Computed values

Calculations on orthorhombic Ta₂WCN₂ [Amm2, #38] (+2.4% (100) biaxial strain) with DFT (PBEsol) yield a mean density of states in a window of roughly ±0.2 eV centred on E_F of 0.067 states/eV per atom, a strain energy per atom of 30.24 meV per atom and an average of the two in-plane principal stresses (tension taken as positive) of 18.42 GPa.
Calculations on monoclinic CoPtPdNi [Pm, #6] with DFT (PBEsol) yield a mean density of states in a window of roughly ±0.2 eV centred on E_F of 1.254 states/eV per atom, a spin polarisation in the vicinity of the Fermi level of -63.48 % and a maximum local spin moment of 1.897 Bohr magnetons.
When Cu2FeGeS4 (I-42m) is measured, the ordered moment is 3.5 μB (for Fe, 4.2 K, powder neutron diffraction). With DFT (PBE), we obtain for Cu2FeGeS4 [I-42m] (remark: not the ground state) a mean density of states in a window of roughly ±0.2 eV centred on E_F of 0.238 states/eV per atom, a spin polarisation in the vicinity of the Fermi level of -52.42 % and a maximum local spin moment of 2.994 Bohr magnetons.
With r2SCAN meta-GGA, we obtain for AgCu3Ni2Sn2 [Amm2] (+3% biaxial strain in the (010) plane) a mean density of states in a window of roughly ±0.2 eV centred on E_F of 0.448 states/eV per atom.
With r2SCAN meta-GGA, we obtain for cubic Cr₆FeNi [Pm3̄, #200] a mean density of states in a window of roughly ±0.2 eV centred on E_F of 1.057 states/eV per atom, a spin polarisation in the vicinity of the Fermi level of -6.27 % and a maximum local spin moment of 2.172 Bohr magnetons.
With DFT-LDA, we obtain for cubic AgWO₃ [Pm3̄m, #221] (remark: doubtful) a mean density of states in a window of roughly ±0.2 eV centred on E_F of 0.225 states/eV per atom.
Calculations on body-centered cubic titanium with DFT (PBEsol) yield a mean density of states in a window of roughly ±0.2 eV centred on E_F of 2.170 states/eV per atom and a mean Fermi speed of 3.097 10⁵ m/s.
With DFT-LDA, we obtain for an isolated sheet of GeIn₂Te₄ (in-plane ε_xx = ε_yy = +1.5%) a mean density of states in a window of roughly ±0.2 eV centred on E_F of 0.240 states/eV per atom.
With r2SCAN+rVV10, we obtain for tetragonal Nb₂Se₅ [I4/mmm, #139] a mean density of states in a window of roughly ±0.2 eV centred on E_F of 0.499 states/eV per atom.
With rev-vdW-DF2, we obtain for Ge2Ga2Te5 [R3m] a mean density of states in a window of roughly ±0.2 eV centred on E_F of 0.298 states/eV per atom.
Calculations on orthorhombic Ni₃Ag₃Al₂ [Pmm2, #25] (+2% (001) biaxial strain) with r2SCAN meta-GGA yield a mean density of states in a window of roughly ±0.2 eV centred on E_F of 0.544 states/eV per atom.
Calculations on InGaNAs [Pmm2] (-3% biaxial strain in the (100) plane, other dimensions held) with SCAN yield a mean density of states in a window of roughly ±0.2 eV centred on E_F of 0.167 states/eV per atom and a mean Fermi speed of 4.346 10⁵ m/s.
With DFT (PBEsol), we obtain for tetragonal Zr₂AgCuSi₄ [P4̄m2, #115] (under uniaxial strain of +0.5% in the [110] direction) a mean density of states in a window of roughly ±0.2 eV centred on E_F of 0.399 states/eV per atom, a strain energy per atom of 0.313 meV per atom and a uniaxial stress (+ tensile, − compressive) of 1.216 GPa.
With DFT-LDA, we obtain for PtVGeSi [Pm] a mean density of states in a window of roughly ±0.2 eV centred on E_F of 0.640 states/eV per atom.
With DFT (PBEsol), we obtain for SnGe [P63mc] (remark: doubtful) a mean density of states in a window of roughly ±0.2 eV centred on E_F of 0.044 states/eV per atom.
With DFT (PBE), we obtain for trigonal Au₂PbSnO₄ [P3̄m1, #164] (at 2.5 GPa) a mean density of states in a window of roughly ±0.2 eV centred on E_F of 0.355 states/eV per atom.
Calculations on C15b Laves phase MgCu₄Sn (under uniaxial strain of +2% in the [110] direction) with DFT (PBEsol) yield a mean density of states in a window of roughly ±0.2 eV centred on E_F of 0.154 states/eV per atom, a strain energy per atom of 2.756 meV per atom and a uniaxial stress (+ tensile, − compressive) of 3.190 GPa.
Calculations on CsCl-type CuPd (-1% (001) biaxial strain) with revPBE (remark: doubtful) yield a mean density of states in a window of roughly ±0.2 eV centred on E_F of 0.685 states/eV per atom and an average of the two in-plane principal stresses (tension taken as positive) of -0.718 GPa.
Calculations on tetragonal SrSnSi₂ [P4/mmm, #123] (at 0.5 GPa) with DFT (PBE) yield a mean density of states in a window of roughly ±0.2 eV centred on E_F of 0.400 states/eV per atom.
With LAK, we obtain for rhombohedral CdMnO₂ [R3̄m, #166] (remark: not the ground state; doubtful) a mean density of states in a window of roughly ±0.2 eV centred on E_F of 0.057 states/eV per atom and a spin polarisation in the vicinity of the Fermi level of 88.43 %.
Calculations on orthorhombic Fe₂CoPd₂Ni [Amm2, #38] (under uniaxial strain of +1.5% in the [010] direction) with DFT (PBEsol) yield a mean density of states in a window of roughly ±0.2 eV centred on E_F of 0.820 states/eV per atom, a spin polarisation in the vicinity of the Fermi level of -65.33 % and a maximum local spin moment of 2.990 Bohr magnetons.
With SCAN, we obtain for HfNb3N4 [P-6m2] a mean density of states in a window of roughly ±0.2 eV centred on E_F of 0.179 states/eV per atom.
Calculations on trigonal In₂GaP₂Bi [P3m1, #156] with DFT (PBEsol) yield a mean density of states in a window of roughly ±0.2 eV centred on E_F of 0.045 states/eV per atom.
Calculations on rhombohedral BaTi₂NbO₆ [R32, #155] (at 6 GPa) with BLYP yield a mean density of states in a window of roughly ±0.2 eV centred on E_F of 0.809 states/eV per atom.
As measured, Sn (I41/amd) has a shear modulus of 21 GPa. As measured, Sn (β, I41/amd) has a Young's modulus of 54 GPa. Calculations on simple cubic elemental tin with DFT (PBE) yield a mean density of states in a window of roughly ±0.2 eV centred on E_F of 0.592 states/eV per atom, a mean Fermi speed of 13.02 10⁵ m/s, a Voigt–Reuss–Hill shear modulus of 13.43 GPa, a VRH Young's modulus of 36.82 GPa, a single-crystal elastic constant C11 of 107.0 GPa and a single-crystal elastic constant C12 of 17.56 GPa.
With PBE+D3(BJ), we obtain for hexagonal TaWS₂Te₂ [P6̄m2, #187] a mean density of states in a window of roughly ±0.2 eV centred on E_F of 0.612 states/eV per atom.
With DFT-LDA, we obtain for CoNiGe4 [R-3m] (+1% uniaxial strain along [0001]) a mean density of states in a window of roughly ±0.2 eV centred on E_F of 0.319 states/eV per atom, a strain energy per atom of 0.588 meV per atom and a uniaxial stress (+ tensile, − compressive) of 1.225 GPa.
Calculations on rhombohedral ordered Hf₀.₅Ti₀.₅Se₂ [R3̄m, #166] (at 6 GPa) with DFT (PBEsol) yield a mean density of states in a window of roughly ±0.2 eV centred on E_F of 0.528 states/eV per atom.
Calculations on Mg2LuB6 [Cmmm] with DFT (PBE) yield a mean density of states in a window of roughly ±0.2 eV centred on E_F of 0.187 states/eV per atom.
With DFT (PBEsol), we obtain for cubic scandium monoselenide [Fm3̄m, #225] (in the ScS lattice) a mean density of states in a window of roughly ±0.2 eV centred on E_F of 0.472 states/eV per atom, a mean Fermi speed of 7.880 10⁵ m/s, a Voigt–Reuss–Hill shear modulus of 63.66 GPa, a VRH Young's modulus of 168.9 GPa, a single-crystal elastic constant C11 of 405.2 GPa and a single-crystal elastic constant C12 of 40.43 GPa.
Calculations on trigonal GaGe₂SbTe₅ [P3m1, #156] with rVV10 yield a mean density of states in a window of roughly ±0.2 eV centred on E_F of 0.293 states/eV per atom.
Calculations on cubic PbSrRu₂O₆ [Fm3̄m, #225] (in the BaSrRu₂O₆ lattice) with DFT (PBEsol) yield a mean density of states in a window of roughly ±0.2 eV centred on E_F of 0.512 states/eV per atom, a spin polarisation in the vicinity of the Fermi level of 13.89 % and a maximum local spin moment of 1.154 Bohr magnetons.